First-principles data

| Formula | Space group | Functional | Result | expt. |
|---|---|---|---|---|
| α-cristobalite SiO2 | P41212 | r2SCAN | volume per atom 14 A^3/atom | volume = 14.35 Å³/atom (diffraction) |
| Mg2HfCrC2N2 | P63/mmc | r2SCAN | volume per atom 11 A^3/atom | - |
| FeP3N6 | Ibam | r2SCAN+rVV10 | volume per atom 10 A^3/atom | - |
| GeSeS3 | P1, No. 1 | r2SCAN+rVV10 | volumetric mass density 3.29 g/cm³; ΔE vs. competing phases 17 meV/atom; E_coh per atom 3.42 eV atom⁻¹ | - |